DFT results

trigonal Cl9 Li1 Mn2 Rb3 (P-3m1)
functional: r2SCAN+U+rVV10
V/N: 24.3 Å³ per atom

rhombohedral Cu1 Na3 Se2 (R-3c)
functional: r2SCAN+rVV10
V/N: 24.4 Å³ per atom

monoclinic As2 Ca2 Pd3 (C2/m)
functional: r2SCAN
V/N: 19.2 Å³ per atom

monoclinic K2 Li2 Pu1 S4 (C2/m)
functional: r2SCAN
V/N: 23.2 Å³ per atom

orthorhombic F2 Zn1 (Cmce)
functional: r2SCAN+rVV10
V/N: 11.9 Å³ per atom
experimental value: F2 Zn1 (P42/mnm): volume 11.56 Å³/atom (293 K, diffraction)

Sr8Ag2Ga (Cm)
functional: r2SCAN
V/N: 42.8 Å³ per atom

hexagonal Cr1 Pd1 S2 (P63/mmc)
functional: r2SCAN
V/N: 16.3 Å³ per atom

LaRhTe (P63/mmc)
functional: r2SCAN
V/N: 24.6 Å³ per atom